r²SCAN run on cubic strontium titanium trioxide in #221 finished: mean electron effective mass = 0.61 m_e; vs experimental value: electron mass 1.5 mₑ (a cyclotron mass, at a low temperature, by quantum oscillations, on electron-doped single crystals)
PBE+D3(BJ) run on MoVS3Te in P3m1, -1.2% biaxial strain in the (0001) plane (remark: doubtful: the average over energy may be far from the value at the Fermi level itself, and can even change the other way) finished: density of states within about 0.2 eV of the Fermi level = 0.464 states/eV per atom, spin polarisation near the Fermi level = -38.69 %
rVV10 run on BN₂Sb in #187 finished: density = 5.099 g/cm³, mean distance to the nearest neighbour = 2.000 Å, lattice constant a = 3.464 Å, lattice constant c = 5.031 Å, mean distance from the Sb site to its 3 nearest neighbours = 2.000 Å
GGA-PBEsol run on ordered Na₀.₅Li₀.₅Ba₃N in #187 finished: volume = 40 Å³/atom
GGA-PBEsol run on Ga₆Se₇ in #11 finished: volume = 21 Å³/atom
GGA-PBE run on FeCl₃ (iron trichloride), atomically thin sheet finished: ionization energy = 7.3 eV
EAM (force field) run on WMo7 in P2/m, +1.2% shear strain between [001] and [010] finished: energy relative to the unstrained cell = 0.868 meV/atom, shear stress = 1.477 GPa
GGA-PBE run on Pt2CoNi in P2/m finished: density of states within about 0.2 eV of the Fermi level = 1.213 states/eV per atom, mean Fermi velocity = 3.031 10⁵ m/s, spin polarisation near the Fermi level = -67.44 %, largest spin moment on one atom = 1.899 μB
r²SCAN run on tetrataenite (FeNi) finished: volume = 11 Å³/atom; vs experimental value: volume 11.49 Å³/atom (diffraction)
r²SCAN run on AuCoMg in #38, external pressure of 10 GPa finished: net magnetic moment = 0.6 μB/atom
LAK run on N₆Nb₃Ta₂Ti in #156, (0001) plane strained biaxially by -1.6% finished: calculated band gap = 0.0 eV
PBEsol+U run on VTaO4 in Pnc2 finished: net magnetic moment = 0.3 μB/atom
GGA-PBEsol run on MgCd2HgTe4 in Pm, +3.38% shear strain between [010] and [100] finished: calculated band gap = 0.7 eV
GGA-PBE run on AgBiO₂ in #166, (0001) plane strained biaxially by +1% finished: lattice constant a = 3.735 Å, lattice constant c = 19.05 Å, density = 7.551 g/cm³, mean distance to the nearest neighbour = 2.159 Å, shortest distance from Bi to its first shell of neighbours = 2.423 Å, longest distance from Bi to its first shell of neighbours = 2.423 Å
GGA-PBE run on CsCl-type rubidium iodide, (001) plane strained biaxially by -2% finished: energy relative to the unstrained cell = 3.446 meV/atom, mean in-plane stress, positive in tension = -0.642 GPa
GGA-PBE run on Al₄CuRh in #123 finished: density = 4.517 g/cm³, mean distance to the nearest neighbour = 2.545 Å, lattice constant a = 4.288 Å, lattice constant c = 5.487 Å, mean distance from the Rh site to its 10 nearest neighbours = 2.584 Å
GGA-PBEsol run on Pb2HfNbO6 in P4/mmm, +0.75% biaxial strain in the (100) plane finished: volume = 14 Å³/atom
PET-OMat-S (machine-learned potential) run on Ba₂FeNbO₆ (barium ferroniobate) in #123 (remark: not the ground state; without LO-TO splitting) finished: highest zone-center phonon frequency = 659 cm-1
GGA-PBEsol run on AgGaSeTe in #8, -1.6% [001] uniaxial strain finished: volume = 22 Å³/atom
MACE-MPA-0 (machine-learned potential) run on HfO₈Ti₂V in #47 finished: shear modulus (Hill average) = 90.71 GPa, Young's modulus (Hill average) = 237.5 GPa
GGA-PBE run on stannite-type copper manganese tin selenide, sheared by +3.6% between the [001] and [100] axes finished: net magnetic moment = 0.6 μB/atom
LDA run on BaHfZn₂ in #123, +1% [110] uniaxial strain finished: density of states within about 0.2 eV of the Fermi level = 0.667 states/eV per atom, mean Fermi velocity = 3.967 10⁵ m/s
GGA-PBEsol run on CoMgO₂ in #166 (remark: without LO-TO splitting) finished: highest zone-center phonon frequency = 550 cm-1
SevenNet-l3i5 (machine-learned potential) run on Cu₂IN₂Sc in #119 finished: bulk modulus = 127 GPa
GGA-PBEsol run on ordered Sn₀.₅Si₀.₅C in #186, -1.5% [112̄0] uniaxial strain finished: hole mass (harmonic mean over directions) = 0.499 m_e, energy relative to the unstrained cell = 2.992 meV/atom, uniaxial stress, positive in tension = -4.731 GPa
CHGNet 0.3.0+D3(BJ) (machine-learned potential) run on tetragonal SrZrO3 in I4/mcm, -1.2% biaxial strain in the (001) plane finished: energy relative to the unstrained cell = 3.516 meV/atom, mean in-plane stress, positive in tension = -3.371 GPa
r²SCAN run on rock-salt caesium fluoride in #225, external pressure of 2 GPa finished: mean electron effective mass = 0.57 m_e
EAM (force field) run on Ag₂Co₅Cu in #156 (remark: without LO-TO splitting) finished: highest zone-center phonon frequency = 305 cm-1
GGA-PBEsol run on Lu₃Ni₄Sb₄Y in #215, external pressure of 12 GPa finished: lowest optical phonon at the zone centre (negative if imaginary) = 96.37 cm⁻¹
LDA run on SSeSn, atomically thin sheet finished: formation energy = -0.3 eV/atom
GGA-PBE run on Bi₂Y in #64 finished: volume = 31 Å³/atom
r²SCAN run on HfTiN2 in C2/m, +2.4% biaxial strain in the (001) plane, other dimensions held finished: mean distance to the nearest neighbour = 2.163 Å, shortest distance from Ti to its first shell of neighbours = 2.141 Å, longest distance from Ti to its first shell of neighbours = 2.301 Å